{"formula": "CrGa2S4", "sg": "P-3m1", "case": "+1.5% biaxial strain in the (0001) plane, other dimensions held", "xc": "HSE", "maximum spin magnetic moment on a single atom [μ_B]": 3.696}
{"formula": "BaMn2Bi2", "sg": "I4/mmm", "case": "at 1 GPa", "xc": "r2SCAN+rVV10", "maximum spin magnetic moment on a single atom [μ_B]": 4.325, "experiment": "BaMn2Bi2 (I4/mmm): ordered moment = 3.83 μB (for Mn, at 4 K, by neutron diffraction, on a single crystal)"}
{"formula": "Sr2MnO2F2", "sg": "I4/mmm", "xc": "r²SCAN", "remark": "not the ground state; doubtful: the run may have ended in a false, metastable or unconverged electronic or spin state", "maximum spin magnetic moment on a single atom [μ_B]": 2.804}
{"formula": "MnAl2S2Se2", "sg": "#1", "xc": "HSE", "maximum spin magnetic moment on a single atom [μ_B]": 4.501}
{"formula": "Zn5NiO6", "sg": "#12", "case": "strained +3% in shear between [100] and [010]", "xc": "HSE", "maximum spin magnetic moment on a single atom [μ_B]": 1.733, "strain energy [meV atom⁻¹]": 2.301, "shear component of the stress tensor [GPa]": 2.545}
{"formula": "Mg4MnSe2Te3", "sg": "#44", "xc": "vdW-DF2", "remark": "not the ground state", "maximum spin magnetic moment on a single atom [μ_B]": 4.218}
{"formula": "cubic manganese hexafluorozirconate", "xc": "PBEsol+U", "maximum spin magnetic moment on a single atom [μ_B]": 4.697}
{"formula": "V4Se3S5", "sg": "#8", "xc": "HISS", "maximum spin magnetic moment on a single atom [μ_B]": 1.633}
{"formula": "Fr2MnI6", "sg": "#225", "xc": "HISS", "maximum spin magnetic moment on a single atom [μ_B]": 4.176}
{"formula": "NiSiO3 (nickel metasilicate)", "sg": "#148", "case": "-0.75% strain applied along the [0001] axis", "xc": "WC", "maximum spin magnetic moment on a single atom [μ_B]": 1.579}
{"formula": "ZnFeP2O7", "sg": "#1", "xc": "GAM", "maximum spin magnetic moment on a single atom [μ_B]": 3.638}
{"formula": "FeHfF6", "sg": "#166", "xc": "LDA+U", "maximum spin magnetic moment on a single atom [μ_B]": 3.717}
{"formula": "MoVSe4", "sg": "#187", "xc": "rMS-RPBEl", "maximum spin magnetic moment on a single atom [μ_B]": 1.082}
{"formula": "KGdTe2", "sg": "#166", "xc": "TASK", "maximum spin magnetic moment on a single atom [μ_B]": 6.785}
{"formula": "Sr2LaFeO6", "sg": "#225", "case": "lattice fixed to that of Ba2LaFeO6", "xc": "EV93", "maximum spin magnetic moment on a single atom [μ_B]": 2.523}
{"formula": "ScNiBi", "sg": "#216", "case": "lattice fixed to that of YNiBi", "xc": "rSCAN", "maximum spin magnetic moment on a single atom [μ_B]": 0.000}